Calculated properties

| Crystal | Symmetry | Case | Theory | Remark | Bulk modulus B_0 [GPa] | experiment |
|---|---|---|---|---|---|---|
| zirconium silicon telluride | P4/nmm | - | MACE-MPA-0 (machine-learned potential) | - | 39 | bulk modulus = 40.9 GPa (single crystal, high-pressure single-crystal X-ray diffraction) |
| Sr2ScNbO6 | P4/mmm | - | SevenNet-l3i5+D3(BJ) (machine-learned potential) | - | 152 | - |
| ZrPtSe4 | P2/m | - | SevenNet-0+D3(BJ) (machine-learned potential) | - | 61 | - |
| MgZn2O3 | P3m1 | - | r2SCAN meta-GGA | - | 141 | - |
| cadmium sulphide | P3221 | on the lattice of HgS | rev-vdW-DF2 | - | 48 | unstrained CdS (P63mc): bulk modulus = 59 GPa |
| selenium | P3121 | - | r2SCAN+rVV10 | doubtful: it relaxed to a cell whose proportions differ from the given one's by over 8% | 21 | bulk modulus = 8.3 GPa (298 K) |
| CdHgSe2 | R3m | - | MACE-MPA-0 (machine-learned potential) | - | 39 | - |
| PdCo5 | P-6m2 | - | EAM (force field) | - | 181 | - |